DFT results

O3SnSr in R-3c, Sb incorporated on the Sn sublattice, 1 in 8 by r2SCAN => length of lattice vector a 5.771 Å, lattice constant c 13.96 Å, ⟨dNN⟩ (dopant site, 6-fold coordination) 2.019 Å, atomic volume change ΔΩ/Ω0 1.196 %
YAuAgIn in F-43m, (110) surface, 4.9 Å film by HSE06 => work function Φ 3.73 eV
In3La9N2 in P-3m1, C incorporated on the N sublattice, 1 in 4 by r2SCAN => length of lattice vector a 7.293 Å, lattice constant c 8.950 Å, ⟨dNN⟩ (dopant site, 6-fold coordination) 2.570 Å, atomic volume change ΔΩ/Ω0 0.741 %
Mo5Ta3 in I4mm by BEEF-vdW => calculated Eg 0.00 eV
Cr7V in I4/mmm by r2SCAN => electronic density of states near the Fermi level (within about 0.2 eV) 0.537 states/eV per atom
GaHf3N in Cmcm, neutral native Hf interstitial, 30-atom cell, from the pure elements by PBEsol => formation enthalpy 6.11 eV
ordered InP0.8Sb0.2 in I-4 by PBEsol => volume per atom 26.8 Å3/atom
CuHf4Ir3 in Pmm2, neutral Hf vacancy (next to 2 Hf and 7 Ir), 32-atom cell, from the pure elements by TM (remark: doubtful: it includes the strain energy of another functional's geometry) => formation enthalpy 4.71 eV
ordered Sn0.25Ge0.25Si0.5C in I-4 by revTPSS (remark: doubtful: it includes the strain energy of another functional's geometry) => alloy formation enthalpy from the I-4 parent compounds SnGe5Si2 and SnC5Si2 -258.4 meV/atom
CsHNaP in P3m1, Ge incorporated on the P sublattice, 16.7% Ge by r2SCAN => length of lattice vector a 5.135 Å, lattice constant c 4.964 Å, atomic volume change ΔΩ/Ω0 2.824 %
Ru2Al3 in I4/mmm, As substituting for Al (next to 6 Al and 8 Ru), 6.67% As by r²SCAN+SOC => electronic density of states near the Fermi level (within about 0.4 eV) 0.215 states/eV per atom
CTh, (001) film, about 8 Å thick, with Y for the outermost Th by HSE06 => electronic density of states near the Fermi level (within about 0.2 eV) 0.249 states/eV per atom
CaP2Zn2 in P-3m1, (10-11) surface plane, 12.3 Å film by r2SCAN => calculated Eg 1.25 eV
Ag2CaGa2 in P4/nmm, neutral Ga vacancy (4-fold site), 30-atom cell, from the pure elements by r2SCAN => formation enthalpy 0.91 eV
AlBiS2 in R-3m, (11-20) surface, 10.5 Å film by r2SCAN => E_surf 0.43 J m⁻²
Na2PdH6 in Fm-3m, (111) surface, 4.2 Å film by WC => ionisation energy 5.66 eV
In2Sb4S8ClF in Cm by SevenNet-0+D3(BJ) (machine-learned potential) => volume per atom 22.8 Å3/atom
SrZn11 in I41/amd by r2SCAN => length of lattice vector a 10.59 Å, lattice constant c 6.815 Å [observed: a = 10.749, c = 6.899 Å (298 K, diffraction)]
Al3Ir in P63/mmc, Co incorporated on the Al sublattice (11-fold site), 16.7% Co by r2SCAN => electronic density of states near the Fermi level (within about 0.4 eV) 0.495 states/eV per atom
Ba3Hf2O9Zr in P-3m1, neutral Ba vacancy (site 2 of 2), 45-atom cell by r2SCAN => total spin magnetic moment of the cell 2 μB, maximum local spin moment 0.112 μB
In4PdPt2, (10-11) film, about 7 Å thick (on the ordered crystal's own axes) by r2SCAN (remark: doubtful) => electronic density of states near the Fermi level (within about 0.2 eV) 0.379 states/eV per atom
Al2Si2Sr3 in Immm, (010) surface plane, 4.8 Å film by HSEsol => calculated Eg 0.00 eV
AlGaN3Sc in Cmc21, Mg incorporated on the Sc sublattice, 1 in 4 by HSE06 => substitution energy E_sub 3.90 eV
AuIN2Sr4 in R-3m, Te incorporated on the I sublattice, 1 in 4 by PBEsol (remark: doubtful: the moment doesn't fit the electron count, so bands are partly filled on this k-mesh) => total spin magnetic moment of the cell 0.556 μB, maximum local spin moment 0.181 μB